Simulation summary

Within GGA-PBEsol, scandium monoantimonide in P6$_3$/mmc is found to have a DOS within ~0.4 eV of E$_F$ of 0.263 states/eV per atom.
Within vdW-DF3-opt2, Cu$_2$AgBr$_4$ in P-42m is found to have a DOS within ~0.4 eV of E$_F$ of 0.917 states/eV per atom.
Within PET-OMat-S (machine-learned potential), Cu$_6$PtNiIrCo in Pm (1/1 superlattice) is found to have a polycrystalline shear modulus in the Voigt-Reuss-Hill approximation of 72.01 GPa, a Young's modulus (Voigt–Reuss–Hill average) of 189.6 GPa, a max. Γ phonon freq. (computed cell) of 258.7 1/cm, a ν (Hill average) of 0.316, a polycrystalline longitudinal sound velocity of 4.743 km s⁻¹ and a polycrystalline shear wave velocity of 2.458 km s⁻¹.
K$_2$LuLaF$_8$ in P4/mmm (1/1 superlattice) was studied in HSE, where its calculated band gap equals 8.58 eV.
Within HSE, GaAlAgS$_3$Br in Cm (1/1 superlattice) (remark: doubtful) is found to have a directionally averaged hole effective mass (harmonic mean) of 1.149 m0.
Within GFN1-xTB (tight binding), germanium carbide in Cmmm is found to have a calculated band gap of 0.00 eV.
Within rMS-RPBEl, GaAl$_2$WTi$_2$ in C2/m is found to have a calculated band gap of 0.00 eV.
Within HSE, BGe2As in I-42d is found to have an enthalpy of formation of 0.03 eV per atom.
Au4Ni in I4/mmm was studied in BEEF-vdW (remark: doubtful: the average over energy may be far from the value at the Fermi level itself, and can even change the other way), where its DOS within ~0.4 eV of E$_F$ equals 0.683 states/eV per atom.
Cr$_2$V$_2$NbTa in Imm2 (1/1 superlattice) was studied in OFR2, where its mean atomic volume equals 14.1 A^3/atom.
HgGeS in Pmmn was studied in optPBE-vdW, where its enthalpy of formation equals -0.23 eV per atom.
Within r²SCAN+D4, Bi$_2$Cd$_2$SrBaH$_2$ in P4mm (1/1 superlattice) is found to have a mean atomic volume of 25.1 A^3/atom.
Within r²SCAN, BiHfSb in P4/nmm (1/1 superlattice) is found to have a C$_{44}$ of 19.11 GPa, a ν (Hill average) of 0.330, a polycrystalline longitudinal sound velocity of 3.415 km s⁻¹, a polycrystalline shear wave velocity of 1.719 km s⁻¹ and a Debye temperature from elastic constants of 193.8 K.
Ni$_4$Pt$_2$FeMn in P-4m2 (1/1 superlattice) was studied in SevenNet-0 (machine-learned potential), where its polycrystalline shear modulus in the Voigt-Reuss-Hill approximation equals 32.72 GPa, its Young's modulus (Voigt–Reuss–Hill average) equals 91.33 GPa and its ν (Hill average) equals 0.396.
Within HSE, CdZnFr$_2$As$_2$ in P-6m2 (1/1 superlattice) is found to have a C$_{44}$ of 10.72 GPa, a ν (Hill average) of 0.252, a polycrystalline longitudinal sound velocity of 2.839 km s⁻¹, a polycrystalline shear wave velocity of 1.635 km s⁻¹ and a Debye temperature from elastic constants of 165.9 K.
AuCeGe in P6$_3$mc was studied in GGA-PBEsol, where its maximum local spin moment equals 0.782 Bohr magnetons. Measurements on it find an ordered moment of 1.1 μB (for Ce, neutron powder diffraction).